{"compound": "wurtzite cadmium monosulfide", "space_group": "P63mc, No. 186", "method": "PBEsol", "remark": "without LO-TO splitting", "top zone-centre optical mode [cm-1]": 296, "lab value": "CdS (F-43m): highest zone-centre phonon 246 cm⁻¹ (film, 4.1 nm, 100 K, in situ resonant Raman)"}
{"compound": "Hf6VSiC4", "space_group": "P-6m2, No. 187", "method": "PET-OMat-S (machine-learned potential)", "remark": "without LO-TO splitting", "top zone-centre optical mode [cm-1]": 652}
{"compound": "CuGaSeTe", "space_group": "I212121, No. 24", "system": "+1% biaxial strain in the (001) plane", "method": "LDA", "remark": "without LO-TO splitting", "top zone-centre optical mode [cm-1]": 224}
{"compound": "HfIr2", "space_group": "Fd-3m", "method": "PBEsol", "remark": "without LO-TO splitting", "top zone-centre optical mode [cm-1]": 269}